C$_{4}$H$_{9}$FeN$_{2}$O$_{2}$S (C2/m) / r2SCAN+rVV10 / nearest neighbours (H–C) 1.09 Å / nearest neighbours (N–O) 1.17 Å / nearest neighbours (C–C) 1.51 Å / nearest neighbours (N–Fe) 1.64 Å / nearest neighbours (C–S) 1.88 Å
scheelite-type SmVO$_{4}$ / DFT (r2SCAN) / shear modulus 61.3 GPa / Young's modulus 162 GPa / Poisson ratio 0.32 / density 5.91 g/cm³ / hydrostatic bulk modulus 151 GPa / universal anisotropy index 0.45 [observed: bulk modulus 133 GPa (powder, high-pressure XRD in methanol-ethanol-water)]